Calculated properties

MACE-MPA-0 (machine-learned potential) run on GaAl2InO6 (space group Pm) finished: cell volume per atom = 10.5 Å3/atom
SevenNet-0 (machine-learned potential) run on zirconium germanate (ZrGeO4) (space group I4_1/a) finished: cell volume per atom = 10.8 Å3/atom [experiment: volume = 10.41 Å³/atom (diffraction)]
PET-OMat-S (machine-learned potential) run on Sc2InGa3Al6P12 (space group P1) finished: cell volume per atom = 22.2 Å3/atom
PBEsol run on delta-Al3Ni2 finished: cell volume per atom = 13.5 Å3/atom